{"compound": "SrAuCuGe₂", "space_group": "I4̄m2", "system": "(001) in-plane biaxial strain of +2.25%", "method": "GGA-PBEsol", "density of states within about 0.2 eV of the Fermi level [states/eV per atom]": 0.320, "energy relative to the unstrained cell [meV/atom]": 7.399, "mean in-plane stress, positive in tension [GPa]": 2.640}
{"compound": "V₄GeSn₃", "space_group": "P4̄3m", "method": "AM05", "remark": "not the ground state; doubtful: it includes the strain energy of another functional's geometry", "formation energy [eV/atom]": 1.38}
{"compound": "K2S2O5", "space_group": "P21/m", "method": "HSE", "lattice constant a [Å]": 6.995, "lattice constant b [Å]": 6.194, "lattice constant c [Å]": 7.719, "density [g/cm³]": 2.248, "mean distance to the nearest neighbour [Å]": 1.764, "β of the conventional cell [°]": 100.9, "experiment": "a = 6.921, b = 6.16, c = 7.537 Å (single crystal, 298 K, single-crystal X-ray diffraction, on the paper's own axes), density = 2.34 g/cm³ (K0_1 type)"}
{"compound": "InGaS₂", "space_group": "R3m", "system": "(0001) in-plane biaxial strain of -1%", "method": "DFT-LDA", "energy relative to the unstrained cell [meV/atom]": 1.853, "mean in-plane stress, positive in tension [GPa]": -1.249}
{"compound": "Cs₂SbO₃F", "space_group": "I4mm", "method": "r²SCAN", "density [g/cm³]": 5.859, "mean distance to the nearest neighbour [Å]": 2.242, "lattice constant a [Å]": 4.029, "lattice constant c [Å]": 15.88, "mean distance from the Cs site to its 9 nearest neighbours [Å]": 3.100}
{"compound": "NaBaSF", "space_group": "P4/nmm", "method": "r²SCAN+D3(BJ)-ATM", "volume [Å³/atom]": 22.2}
{"compound": "Ru₃CdSiGe", "space_group": "I4/mmm", "method": "PET-OMat-S (machine-learned potential)", "volume [Å³/atom]": 14.6}
{"compound": "MoAg", "space_group": "P2₁/m", "method": "DFT-LDA", "remark": "doubtful", "mean Fermi velocity [10⁵ m/s]": 4.562}
{"compound": "PdCuAl₂", "space_group": "P4/mmm", "method": "GGA-PBEsol", "elastic Debye temperature [K]": 387.6}
{"compound": "Ta4Nb2C5N", "space_group": "Cm", "method": "SevenNet-l3i5 (machine-learned potential)", "shear modulus (Hill average) [GPa]": 146.7, "Young's modulus (Hill average) [GPa]": 377.4, "highest zone-centre vibration of the computed cell [cm⁻¹]": 673.4, "energy of mixing from Ta2NbN3 and Ta2NbC3 in the Amm2 structure [meV/atom]": 8.661, "Poisson's ratio (Hill average)": 0.286, "longitudinal speed of sound in a polycrystal [km/s]": 6.469}
{"compound": "SrGeO₂", "space_group": "Pmmn", "method": "GGA-PBEsol", "remark": "doubtful", "mean electron effective mass [m_e]": 1.05}
{"compound": "Ba10CaLa", "space_group": "I4/mmm", "system": "+2% biaxial strain in the (100) plane", "method": "mBEEF", "volume [Å³/atom]": 63.5}
{"compound": "YMn2Ga2", "space_group": "I4/mmm", "method": "PET-OMat-S (machine-learned potential)", "remark": "not the ground state", "lowest optical phonon at the zone centre (negative if imaginary) [cm⁻¹]": 118.1}
{"compound": "BaCa3O4", "space_group": "Cmmm", "method": "GGA-PBEsol", "formation energy [eV/atom]": -2.84}
{"compound": "CdIr₂Ge₂", "space_group": "I4/mmm", "method": "HSE", "theoretical band gap [eV]": 0.00}
{"compound": "ScGaAlN₃", "space_group": "I4mm", "system": "(110) in-plane biaxial strain of +1.5%", "method": "GGA-PBEsol", "energy relative to the unstrained cell [meV/atom]": 5.230, "mean in-plane stress, positive in tension [GPa]": 5.664}